How well do first-principles methods describe C10H4Cl6N2 (C2/c)?

Volume
- calculated, r²SCAN+rVV10: 14.31 Å³/atom
- lab: 14.72 Å³/atom (100 K, diffraction)